According to MACE-MPA-0 (machine-learned potential), MgZnSn4O10 (Amm2) has a volume per atom of 13.5 Å^3/atom. As measured, Ni (Fm-3m) has a volume of 10.94 Å³/atom (293 K, diffraction). According to DFT (PBEsol), nickel has a volume per atom of 10.4 Å^3/atom. As measured, Ga2O3 (C2/m) has a volume of 10.44 Å³/atom (273 K, diffraction). At the DFT (r2SCAN) level, gallium oxide (Ia3̄, No. 206) shows a volume per atom of 10.0 Å^3/atom. According to DFT (r2SCAN), zinc blende beryllium sulfide (F4̄3m, No. 216) has a volume per atom of 14.5 Å^3/atom. In experiments on SnTe (Fm-3m) at ambient pressure, the volume is 31.55 Å³/atom (diffraction). According to MACE-MPA-0 (machine-learned potential), rock salt tin telluride (Fm3̄m, No. 225) (P = 6 GPa) has a volume per atom of 28.9 Å^3/atom. At the LAK level, N₃Sc₂Y (I4/mmm, No. 139) shows a volume per atom of 12.9 Å^3/atom. At the r²SCAN+rVV10 level, IrNiRu₂ (P6̄m2, No. 187) shows a volume per atom of 13.0 Å^3/atom. According to optB88-vdW, N₂TaV (P6̄m2, No. 187) (ordering with P6̄m2 symmetry, 33% of pairs unlike) has a volume per atom of 11.4 Å^3/atom. According to MACE-MPA-0 (machine-learned potential), Al₂InO₆Sc (P3̄m1, No. 164) has a volume per atom of 10.9 Å^3/atom. At the DFT (PBEsol) level, GaInLa (P6̄m2, No. 187) ((101̄0)-plane biaxial strain: -0.75%) shows a volume per atom of 25.4 Å^3/atom. At the PET-OMAD-S+D3(BJ) (machine-learned potential) level, GeN₄SiSn (Pm, No. 6) ((100)-plane biaxial strain: -1.2%) shows a volume per atom of 12.5 Å^3/atom. At the rev-vdW-DF2 level, BrClNi (R3m, No. 160) shows a volume per atom of 21.3 Å^3/atom.